1. gamma-CuI, (111) biaxial strain, ε = -1.5%: DFT (PBEsol) lattice constant a 5.909 Å, mass density 6.134 g/cm³, mean distance to the closest neighbouring atom 2.559 Å, shortest I–neighbor distance in the first coordination shell 2.559 Å, distance from I to its farthest first-shell neighbor 2.561 Å, lattice strain Δd/d0 of the (111) planes 1.278 % [measured: unstrained CuI (F-43m): a = 6.09 Å (300 K); unstrained CuI (marshite, cubic, F-43m): density = 5.68 g/cm³ (specific gravity)]
2. wurtzite InSb (P63mc): PBE+D3(BJ) GH 19.12 GPa, Hill Young's modulus EH 49.66 GPa, elastic stiffness constant C11 68.78 GPa, elastic stiffness constant C12 30.97 GPa, elastic stiffness constant C13 22.00 GPa, elastic stiffness constant C33 82.84 GPa [measured: InSb (F-43m): shear modulus = 22.1 GPa (isotropic average of measured elastic constants); InSb (zincblende, F-43m): Young's modulus = 61.9 GPa (isotropic polycrystal average)]